{"formula": "β-BiPd", "case": "ε_[100] = +1.5%, uniaxial", "xc": "WC", "density of states within about 0.4 eV of the Fermi energy [states/eV per atom]": 0.474}
{"formula": "LiAuS2", "sg": "P-1", "case": "46% unlike-species pairs, P-1 ordering", "xc": "PBE", "theoretical density [g/cm3]": 4.947, "⟨dNN⟩ [Å]": 2.353, "cell parameter a [Å]": 6.773, "cell length b [Å]": 7.662, "c-axis lattice parameter [Å]": 7.842}
{"formula": "alpha-NaAlO2", "sg": "R-3m", "case": "ε_[1-100] = +0.5%, uniaxial", "xc": "PBE", "static dielectric constant ε0": 9}
{"formula": "Na4CoP2O8", "sg": "P-1", "xc": "r2SCAN", "largest single-site spin moment (m_max) [μB]": 2.690}
{"formula": "SrTiO3", "sg": "P4mm", "case": "+1.6% biaxial strain in the (001) plane, other dimensions held", "xc": "PBEsol", "E_strain [meV per atom]": 8.000, "average in-plane stress (tensile positive) [GPa]": 6.514}
{"formula": "Co2PtRuSi4", "sg": "Pm", "xc": "PET-OMat-S (machine-learned potential)", "remark": "without LO-TO splitting", "ω_max(Γ) [cm^-1]": 420}
{"formula": "ordered VSSe0.5Te0.5", "sg": "P3m1", "xc": "PBE+D3(BJ)", "formation energy [eV atom⁻¹]": -0.7}
{"formula": "zinc-blende HgSe", "sg": "F-43m", "case": "+2.4% biaxial strain in the (111) plane", "measured": "unstrained HgSe (F-43m): volume = 28.07 Å³/atom (diffraction)", "xc": "Stillinger-Weber (force field)", "volume per atom [Å^3/atom]": 29}
{"formula": "ordered CuGa0.5In0.5O2", "sg": "P-3m1", "xc": "PBEsol", "c33 [GPa]": 413.9, "c44 [GPa]": 22.59}
{"formula": "SnSe2O6", "sg": "Pa-3", "case": "ε_[001] = -1.5%, uniaxial", "measured": "unstrained SnSe2O6 (α, cubic, Pa-3): density = 4.534 g/cm³ (single crystal, calculated from X-ray cell)", "xc": "r2SCAN", "theoretical density [g/cm3]": 4.455, "⟨dNN⟩ [Å]": 1.750, "minimum first-shell coordination distance d_min of O [Å]": 1.712, "maximum first-shell bond length around oxygen [Å]": 1.714, "average lateral strain [%]": 0.570}
{"formula": "PbO", "case": "sheet", "xc": "r2SCAN", "remark": "doubtful: two programs disagree under PBEsol", "cell length b [Å]": 3.612, "⟨dNN⟩ (Pb site, 3-fold coordination) [Å]": 2.308}
{"formula": "PtHgIn", "sg": "P3m1", "case": "67% unlike-species pairs, P3m1 ordering", "xc": "r2SCAN", "volume per atom [Å^3/atom]": 22}